metacinnabar (HgS) by PET-MAD-S 1.6+D3(BJ) (machine-learned potential) → atomic volume 25.7 Å3/atom [observed: volume 25.05 Å³/atom (diffraction)]
cobalt aluminum indium germanide Co4AlIn2Ge in Pmmm, +1.5% biaxial strain parallel to (001) by GAM → atomic volume 14.0 Å3/atom